Q: What does r²SCAN give for WCu$_3$ (No. 221) (remark: without LO-TO splitting)?
A: The highest Γ-point phonon frequency is 196 cm⁻¹.

Task: estimate the r²SCAN result for ordered CdTe$_{0.75}$Se$_{0.25}$ (No. 38) (remark: doubtful).
Answer: average high-frequency dielectric constant 6.825 and zero-frequency electronic refractive index (directional average) 2.612

Q: What does AM05 give for In$_2$AlGaSe$_4$ (No. 5) (remark: doubtful: it relaxed to a cell whose proportions differ from the given one's by over 8%)?
A: The ΔH$_f$ is -0.5 eV/atom.

Q: What does PET-OMAD-S (machine-learned potential) give for WC-type molybdenum monocarbide (+2% biaxial strain in (0001), no Poisson relaxation) (remark: without LO-TO splitting)?
A: The highest Γ-point phonon frequency is 561 cm⁻¹.

Q: What does HSE06 give for CuCoZnGa (No. 216) (remark: without LO-TO splitting)?
A: The highest Γ-point phonon frequency is 204 cm⁻¹.

Q: What does PET-MAD-S 1.6 (machine-learned potential) give for MgRhZn (No. 6) (remark: doubtful)?
A: The Voigt–Reuss–Hill shear modulus is 37.57 GPa, the Hill Young's modulus E$_H$ is 101.5 GPa, the Poisson's ratio (Hill) is 0.351, the polycrystalline longitudinal sound velocity is 4.759 km s⁻¹, the transverse wave speed c$_T$ in a polycrystalline solid is 2.283 km s⁻¹ and the Debye temperature Θ$_D$ from the average sound velocity is 311.3 K.

Task: estimate the HSE06 result for W$_2$Mo$_2$Si$_7$Ge (No. 107) (pressure: 4.5 GPa).
Answer: density of states within about 0.4 eV of the Fermi energy 0.064 states/eV per atom

Task: estimate the PET-MAD-S 1.6 (machine-learned potential) result for CdZn4SeTe4 (R3m).
Answer: C44 19.33 GPa, Poisson's ratio (Hill) 0.293, polycrystalline longitudinal sound velocity 3.678 km s⁻¹, transverse wave speed c$_T$ in a polycrystalline solid 1.989 km s⁻¹ and Debye temperature Θ$_D$ from the average sound velocity 216.2 K

Q: What does HISS give for KAsF$_4$ (No. 5) (+0.75% biaxial strain parallel to (001))?
A: The calculated smallest direct gap is 7.162 eV.

Q: What does LDA give for Ta$_3$Mn$_2$ (No. 166)?
A: The mean atomic volume is 14 Å^3/atom.

Q: What does vdW-DF-cx give for NiPdAg$_2$O$_4$ (No. 10) (-1% biaxial strain parallel to (001))?
A: The mean atomic volume is 12 Å^3/atom.

Q: What does PBEsol give for RuIn$_3$ (No. 136) (remark: without LO-TO splitting)?
A: The highest Γ-point phonon frequency is 249 cm⁻¹.

Task: estimate the r²SCAN result for barium orthogermanate (Ba$_2$GeO$_4$) (No. 70).
Answer: mean atomic volume 18 Å^3/atom

Q: What does r²SCAN give for LuHCl (No. 166)?
A: The density of states within about 0.2 eV of the Fermi energy is 0.137 states/eV per atom.

Task: estimate the SG4 result for IrRhPt$_{10}$ (No. 139).
Answer: density of states within about 0.4 eV of the Fermi energy 1.459 states/eV per atom

Task: estimate the SevenNet-0 (machine-learned potential) result for TiMo$_2$Sn (No. 40).
Answer: Voigt–Reuss–Hill shear modulus 60.14 GPa, Hill Young's modulus E$_H$ 162.7 GPa, Poisson's ratio (Hill) 0.353, polycrystalline longitudinal sound velocity 5.474 km s⁻¹, transverse wave speed c$_T$ in a polycrystalline solid 2.611 km s⁻¹ and Debye temperature Θ$_D$ from the average sound velocity 340.9 K

Q: What does r²SCAN give for tetragonal diiron boride?
A: The density of states within about 0.2 eV of the Fermi energy is 0.467 states/eV per atom, the spin polarisation near the Fermi level is -51.66 % and the maximum local spin moment is 2.491 μB.
As measured, it has an ordered moment of 1.9 μB (tetragonal CuAl2-type, for Fe).

Task: estimate the HSE06 result for Sb2SO6 (C2/c) (-2.25% biaxial strain in the (010) plane).
Answer: calculated smallest direct gap 4.471 eV

Q: What does PET-OMat-S+D3(BJ) (machine-learned potential) give for In$_2$GaN$_3$ (No. 164) (-2% biaxial strain parallel to (0001))?
A: The strain energy E$_s$ is 12.69 meV per atom and the average in-plane normal stress (+ tensile, − compressive) is -8.967 GPa.

Task: estimate the PBEsol result for NbMo$_5$Pt$_2$ (No. 115).
Answer: bulk modulus K 276 GPa

Task: estimate the B1WC result for NaLi2AsBr6 (R-3).
Answer: calculated band gap 4.1 eV

Task: estimate the r²SCAN result for LaCu$_2$SnGe (No. 107).
Answer: ρ × λ parallel to the c axis 14.88 10⁻¹⁶ Ω m²

Task: estimate the MACE-MPA-0 (machine-learned potential) result for TiSiC$_2$ (No. 115) (uniaxial ε_[001] = +2%, ε$_⊥$ = 0) (remark: without LO-TO splitting).
Answer: highest Γ-point phonon frequency 631 cm⁻¹

Task: estimate the LDA result for RbBrF$_2$ (No. 194).
Answer: ΔH$_f$ -2.0 eV/atom

Task: estimate the HSE06 result for herzenbergite (tin monosulfide).
Answer: lattice parameter along the a axis 11.39 Å, unit cell dimension b 3.965 Å, lattice constant c 4.485 Å, ρ 4.942 g/cm3, mean nearest-neighbour (NN) spacing 2.623 Å and shortest S nearest-neighbour distance 2.623 Å
As measured, it has a = 11.188, b = 3.977, c = 4.318 Å (295 K, powder XRD, on the paper's own axes) and a density of 5.08 g/cm³ (orthorhombic).

Task: estimate the PBEsol result for BSiAsN$_4$ (No. 146).
Answer: bulk modulus K 186 GPa

Q: What does r²SCAN give for Sc3GeSe2 (Immm) (-3% uniaxial strain along [100])?
A: The calculated band gap is 0.0 eV.

Q: What does r²SCAN+SOC give for TaNbPt2Pd8 (C2/m)?
A: The ΔH$_f$ is -0.4 eV/atom.

Q: What does r²SCAN+rVV10 give for sodium nitrate (NaNO$_3$) (No. 59)?
A: The calculated smallest direct gap is 3.705 eV.

Q: What does r²SCAN+D3(BJ) give for Ba$_2$CaH$_6$ (No. 225) (remark: without LO-TO splitting)?
A: The highest Γ-point phonon frequency is 1227 cm⁻¹.

Task: estimate the PBEsol+D3 result for Cu2In (Cmcm).
Answer: density of states within about 0.2 eV of the Fermi energy 0.279 states/eV per atom

Q: What does PBEsol give for EuCa$_3$Zn$_2$ (No. 99)?
A: The spin polarisation near the Fermi level is 31.40 %, the Voigt–Reuss–Hill shear modulus is 18.57 GPa, the Hill Young's modulus E$_H$ is 45.21 GPa, the C11 is 52.69 GPa, the C12 is 12.86 GPa and the C13 is 16.76 GPa.